Simulation summary

[PET-OMat-S (machine-learned potential)] Sc3RhGaAl2SnGe (Ima2): mean atomic volume = 18.7 Å^3/atom
[rev-vdW-DF2] H2 O1 Se1 (Pca2_1), under 4.5 GPa: mean atomic volume = 10.2 Å^3/atom
[PBEsol] Co2 Ge3 Sc2 (Cmcm): mean atomic volume = 15.2 Å^3/atom
[r²SCAN] F1 H1 Mg1 (I4_1md): mean atomic volume = 10.5 Å^3/atom
[r2SCAN+rVV10] Sb2 Sn1 Te4 (R-3m), uniaxial strain ∥ [1-100]: +0.75%: mean atomic volume = 32.8 Å^3/atom; vs observed: unstrained Sb2 Sn1 Te4 (R-3m): volume 31.94 Å³/atom (diffraction)
[LDA] Au2 Fe1 Ni1 (P4mm): mean atomic volume = 13.8 Å^3/atom
[PET-MAD-S 1.6+D3(BJ) (machine-learned potential)] Tl3Ga3Se4Te2 (Cm): mean atomic volume = 29.6 Å^3/atom
[PET-OMat-S (machine-learned potential)] Co1 Cu1 Sn4 (I422): mean atomic volume = 19.9 Å^3/atom